Computed values

compound & symmetry & case & method & remark & result & experimental value \\
\hline
zinc-blende gallium arsenide & #216 & uniaxially strained by +2.4% along [110] & GFN1-xTB (tight binding) & - & volume 24.3 Å³/atom & unstrained GaAs (F-43m): volume 22.59 Å³/atom (diffraction) \\
half-Heusler NiTiGe & #216 & - & r2SCAN meta-GGA & - & calculated E_g 0.76 eV & - \\
ruthenium diboride & #70 & - & GGA-PBEsol & without LO-TO splitting & ω_max(Γ) 692 cm-1 & - \\
B1 scandium monosulfide & - & - & GGA-PBEsol & - & cell parameter a 5.153 Å; density ρ 3.739 g/cm3; average nearest-neighbor distance 2.576 Å; average distance from Sc to its 6 nearest neighbors 2.576 Å & a = 5.172 Å (300 K, powder X-ray diffraction), density 3.59 g/cm³ (pycnometry) \\
AlB2-type MgB2 & P6/mmm & -0.8% uniaxial strain along [0001] & r2SCAN meta-GGA & - & density of states N(E) averaged over approximately E_F ± 0.2 eV 0.218 states/eV per atom; Fermi velocity averaged over the Fermi surface 8.770 10⁵ m/s; unscreened plasma energy averaged over polarisation directions 7.157 eV; ħω_p,ab 7.247 eV; c-axis Drude plasma frequency 6.973 eV; orientationally averaged ρλ figure of merit 9.204 10⁻¹⁶ Ω m² & MgB2 (P6/mmm): plasma energy 6.3 eV (roughly, along c, from the spectral weight below 1.7 eV, at room temperature, by ellipsometry and reflectivity, on a single crystal); unstrained MgB2 (P6/mmm): plasma energy 6.3 eV (in the basal plane, 295 K, ellipsometry and reflectivity) \\
BaAlGeH & P3m1 & - & PBEsol on HSE06 bands with spin–orbit coupling & - & hole mobility in the ab plane at 300 K 204.3 cm² V⁻¹ s⁻¹; c-axis μ_p at 300 K 83.47 cm² V⁻¹ s⁻¹; in-plane averaged hole mobility μ_h (strained plane, T = 300 K) 204.3 cm² V⁻¹ s⁻¹; p-type carrier mobility at 300 K, perpendicular to the plane of applied strain 83.47 cm² V⁻¹ s⁻¹ & - \\
Ti2HfC3 & #139 & - & SevenNet-l3i5 (machine-learned potential) & - & isotropic shear modulus μ (Hill approximation) 171.0 GPa; Young's modulus (Voigt–Reuss–Hill average) 414.8 GPa; stiffness matrix element C11 462.5 GPa; stiffness matrix element C12 150.5 GPa; stiffness matrix element C13 107.9 GPa; stiffness matrix element C33 510.3 GPa & - \\
hcp barium & - & - & GGA-PBE & - & volume 64.1 Å³/atom & Ba (Im-3m): volume 62.50 Å³/atom (5 K, diffraction) \\
zinc-blende ZnTe & - & +1% equibiaxial strain in (111), other strain components zero & bond-order (force field) & - & E(ε) − E(0) 2.197 meV/atom; ⟨σ_∥⟩ (tension positive) 1.232 GPa & - \\
TiNb2C3 & P-3m1 & - & r2SCAN meta-GGA & - & calculated E_g 0.00 eV & - \\
LiKTe & #129 & - & vdW-DF-C09 & - & volume 29.2 Å³/atom & volume 30.12 Å³/atom (diffraction) \\
w-boron nitride & - & (11-20)-plane biaxial strain: +1.6% & GFN1-xTB (tight binding) & - & m_e* 1.27 m0 & - \\
BeLiAs & #129 & - & PET-OMat-S (machine-learned potential) & - & direction-averaged lattice contribution to the thermal conductivity at 300 K 7.747 W/m·K; lattice thermal conductivity perpendicular to the c axis at 300 K 9.535 W/m·K; phonon thermal conductivity along the c-axis at 300 K 4.170 W/m·K; directionally averaged lattice thermal conductivity at 300 K without isotope scattering 7.761 W/m·K & - \\
AlIn2PSb2 & #119 & using the In2GaPSb2 cell parameters & GGA-PBE & doubtful: the gap is so narrow that the bands may be crossed or inverted & calculated minimum direct band gap 0.058 eV & - \\
Zn2HgSSe2 & #119 & - & GGA-PBEsol & - & m_e* 0.05 m0 & - \\
AlGaN2 & #123 & - & GGA-PBEsol & - & calculated E_g 1.05 eV & - \\
vacancy-ordered double perovskite cesium hexachlorostannate & - & 6 GPa & DFT-LDA & - & m_e* 0.32 m0 & - \\
AlBN2 & #115 & (110)-plane biaxial strain: -2% & r2SCAN meta-GGA & - & volume 7.9 Å³/atom & - \\
rorisite (CaFCl) & #129 & (001)-plane biaxial strain: +1.5% & optB88-vdW & doubtful & hole effective mass (harmonic mean over directions) 1.647 m0 & - \\
AuCaSb & #216 & using the CaAuBi cell parameters & WC & - & density of states N(E) averaged over approximately E_F ± 0.2 eV 0.088 states/eV per atom & - \\
Ga2InP2As & #156 & - & GGA-PBEsol & - & volume 22.7 Å³/atom & - \\
diplatinum silicide & #139 & 2 GPa & GGA-PBEsol & - & cell parameter a 3.922 Å; lattice parameter c 5.915 Å; density ρ 15.27 g/cm3; average nearest-neighbor distance 2.456 Å; distance from silicon to the closest atom in its first coordination shell 2.456 Å; largest Si–ligand distance in the first coordination shell 2.456 Å & Pt2Si (I4/mmm) at ambient pressure: density 16.268 g/cm³ (X-ray); Pt2Si (tetragonal, I4/mmm) at ambient pressure: a = 3.933, c = 5.91 Å \\
CuAuInSb & #156 & - & GGA-PBEsol & - & orientationally averaged ρλ figure of merit 11.90 10⁻¹⁶ Ω m²; bulk resistivity × MFP, basal plane 10.78 10⁻¹⁶ Ω m²; ρλ product along [001] 15.03 10⁻¹⁶ Ω m²; ν (Hill average) 0.343; polycrystalline longitudinal sound velocity 3.694 km s⁻¹; aggregate shear-wave velocity V_S 1.807 km s⁻¹ & - \\
periclase (magnesium oxide) & - & 3 GPa & GGA-PBEsol & - & cell parameter a 4.191 Å; density ρ 3.637 g/cm3; average nearest-neighbor distance 2.095 Å; distance from oxygen to the closest atom in its first coordination shell 2.095 Å; largest O–ligand distance in the first coordination shell 2.095 Å; relative volume change -1.819 % & MgO (face-centred cubic, Fm-3m) at ambient pressure: a = 4.213 Å; MgO (magnesia, Fm-3m) at ambient pressure: density 3.58 g/cm³ \\
AlBAs2 & #160 & 10 GPa & PET-OMat-S (machine-learned potential) & - & volume 16.9 Å³/atom & - \\
AgBaTeF & #129 & - & GGA-PBEsol & - & ΔE_f -2.00 eV/atom & - \\
blue gold (In2Au) & - & uniaxially strained by +1% along [110] & GGA-PBEsol & - & density of states N(E) averaged over approximately E_F ± 0.2 eV 0.348 states/eV per atom; Fermi velocity averaged over the Fermi surface 11.36 10⁵ m/s; unscreened plasma energy averaged over polarisation directions 7.357 eV; orientationally averaged ρλ figure of merit 11.18 10⁻¹⁶ Ω m²; E(ε) − E(0) 0.464 meV/atom; uniaxial stress (tension positive) 0.674 GPa & - \\
MoNbTaP3 & #156 & - & GGA-PBEsol & - & volume 15.0 Å³/atom & - \\
Al2PAs & I-42d & - & GFN1-xTB (tight binding) & - & stiffness matrix element C44 45.80 GPa; ν (Hill average) 0.289; hardness (Vickers, empirical estimate) 5.107 GPa; polycrystalline longitudinal sound velocity 6.067 km s⁻¹; aggregate shear-wave velocity V_S 3.306 km s⁻¹; Debye characteristic temperature from elastic data 395.2 K & - \\
MgZn3Te4 & I-42m & - & PBE+D3(BJ) & doubtful: it includes the strain energy of another functional's geometry & ΔE_f -0.48 eV/atom & - \\
AlB2-type TaB2 & P6/mmm & at 9 GPa & GGA-PBE & - & volume 9.0 Å³/atom & TaB2 (P6/mmm) at ambient pressure: volume 8.93 Å³/atom (diffraction) \\
NiAl & #166 & using the AlCu cell parameters & GGA-PBEsol & - & average nearest-neighbor distance 2.582 Å; average Ni-site bond length (12 nearest neighbors) 2.665 Å & - \\